Q: What does PBEsol+D3 give for Cd4STe3 (Pmm2)?
A: The isotropic aggregate VS is 1.450 km/s and the θD from the mean sound velocity is 155.6 K.

Task: estimate the Tersoff (force field) result for 4H-Ge.
Answer: isotropic aggregate VS 3.301 km/s and θD from the mean sound velocity 383.4 K
When Ge (cubic, Fd-3m) is measured, the transverse speed of sound is 3.2 km/s. When Ge (diamond, Fd-3m) is measured, the Debye temperature is 374 K (300 K).

Q: What does rigid-ion Morse (force field) give for Sr2ZrTiO6 (P4/mcc)?
A: The isotropic aggregate VS is 4.277 km/s and the θD from the mean sound velocity is 599.3 K.

Task: estimate the GFN1-xTB (tight binding) result for SiGe (Cm).
Answer: isotropic aggregate VS 3.306 km/s and θD from the mean sound velocity 385.2 K

Q: What does PBEsol give for Sn2GeSiO8 (Pm)?
A: The isotropic aggregate VS is 4.242 km/s and the θD from the mean sound velocity is 645.3 K.

Q: What does PBEsol give for Cu3Sn (P63/mmc)?
A: The isotropic aggregate VS is 2.246 km/s and the θD from the mean sound velocity is 312.8 K.

Q: What does PBEsol give for TiMo3 (Cmmm)?
A: The isotropic aggregate VS is 3.213 km/s and the θD from the mean sound velocity is 431.0 K.

Task: estimate the SevenNet-0 (machine-learned potential) result for Pd6Si2Ge (P-62c).
Answer: isotropic aggregate VS 1.636 km/s and θD from the mean sound velocity 224.8 K

Q: What does PBEsol give for rhombohedral BaTiO3 (R3m)?
A: The isotropic aggregate VS is 3.131 km/s and the θD from the mean sound velocity is 445.8 K.
Measurements on BaTiO3 (P4mm) find a transverse speed of sound of 3160 m/s (298 K, poled ceramic, constant D).

Q: What does r2SCAN give for Al4PSb3 (Pmm2)?
A: The isotropic aggregate VS is 3.057 km/s and the θD from the mean sound velocity is 337.1 K.

Q: What does PBEsol give for ScZrTaV (Pmm2)?
A: The isotropic aggregate VS is 2.181 km/s and the θD from the mean sound velocity is 276.1 K.

Q: What does PBEsol give for Na2YTe2F (Cmmm)?
A: The isotropic aggregate VS is 2.229 km/s and the θD from the mean sound velocity is 243.9 K.

Q: What does rev-vdW-DF2 give for CsCl-type TlI?
A: The isotropic aggregate VS is 1.134 km/s and the θD from the mean sound velocity is 113.0 K.
Experimentally, TlI (Cmcm) has a Debye temperature of 103 K (polycrystal, calorimetric, specific heat at 1.7-20 K).

Task: estimate the SevenNet-0 (machine-learned potential) result for Ni2MnIn (Pm-3m).
Answer: isotropic aggregate VS 1.567 km/s and θD from the mean sound velocity 219.5 K

Q: What does r2SCAN give for Mg3Bi (Pm-3m) (remark: doubtful)?
A: The isotropic aggregate VS is 1.420 km/s and the θD from the mean sound velocity is 166.1 K.

Q: What does PBEsol give for TiTaGe2 (Pmm2)?
A: The isotropic aggregate VS is 2.660 km/s and the θD from the mean sound velocity is 351.0 K.

Q: What does PBEsol give for Au?
A: The isotropic aggregate VS is 1.129 km/s and the θD from the mean sound velocity is 148.8 K.
In the lab, it shows a transverse speed of sound of 1200 m/s (293 K, hard-drawn) and a Debye temperature of 170 K (fcc).

Task: estimate the GFN1-xTB (tight binding) result for TiS2 (Pa-3).
Answer: isotropic aggregate VS 4.148 km/s and θD from the mean sound velocity 536.7 K
In the lab, TiS2 (P-3m1) shows a Debye temperature of 234 K (calorimetric, from T^3 term below 7 K, low-temperature heat capacity).

Q: What does PBE give for Al3As2Sb (P3m1)?
A: The isotropic aggregate VS is 3.039 km/s and the θD from the mean sound velocity is 340.5 K.

Task: estimate the PBE result for LiInOTe (Pmm2).
Answer: isotropic aggregate VS 1.602 km/s and θD from the mean sound velocity 190.9 K

Q: What does PBEsol give for In2Al2PSb3 (Pmm2)?
A: The isotropic aggregate VS is 2.347 km/s and the θD from the mean sound velocity is 252.8 K.

Q: What does PBE+D3(BJ) give for TaSe2 (Pa-3)?
A: The isotropic aggregate VS is 1.971 km/s and the θD from the mean sound velocity is 239.1 K.
As measured, TaSe2 (1T, commensurate CDW (star-of-David), triclinic AC stacking, P-1) has a Debye temperature of 206 K (single crystal, calorimetric, specific heat).

Task: estimate the PBE+D3(BJ)-ATM result for NaNbO3 (Pm-3m).
Answer: isotropic aggregate VS 4.909 km/s and θD from the mean sound velocity 701.9 K

Task: estimate the PBEsol result for B2AlSb3 (C2221).
Answer: isotropic aggregate VS 3.168 km/s and θD from the mean sound velocity 377.1 K

Q: What does r2SCAN give for FeSbI (Pmn21)?
A: The isotropic aggregate VS is 2.729 km/s and the θD from the mean sound velocity is 318.2 K.

Task: estimate the PBEsol result for A15 V3Si (Pm-3n) (remark: doubtful).
Answer: isotropic aggregate VS 2.366 km/s and θD from the mean sound velocity 344.1 K
As measured, it has a transverse speed of sound of 3.819 km/s (ultrasonic) and a Debye temperature of 330 K.

Q: What does GFN1-xTB (tight binding) give for SnGe (P63mc)?
A: The isotropic aggregate VS is 2.031 km/s and the θD from the mean sound velocity is 222.9 K.

Task: estimate the r2SCAN result for CGe4Si7 (Cm).
Answer: isotropic aggregate VS 4.280 km/s and θD from the mean sound velocity 527.6 K

Task: estimate the r2SCAN result for Ga5InAs6 (P3m1).
Answer: isotropic aggregate VS 2.833 km/s and θD from the mean sound velocity 325.8 K

Q: What does PBEsol give for K2SbNbO6 (Pm) (remark: doubtful: it relaxed to a cell whose proportions differ from the given one's by over 8%)?
A: The isotropic aggregate VS is 4.452 km/s and the θD from the mean sound velocity is 629.7 K.

Q: What does PBE give for VWC2 (P-6m2)?
A: The isotropic aggregate VS is 3.332 km/s and the θD from the mean sound velocity is 493.7 K.

Task: estimate the PBE result for CdZnTe2 (I-42d).
Answer: isotropic aggregate VS 1.784 km/s and θD from the mean sound velocity 184.9 K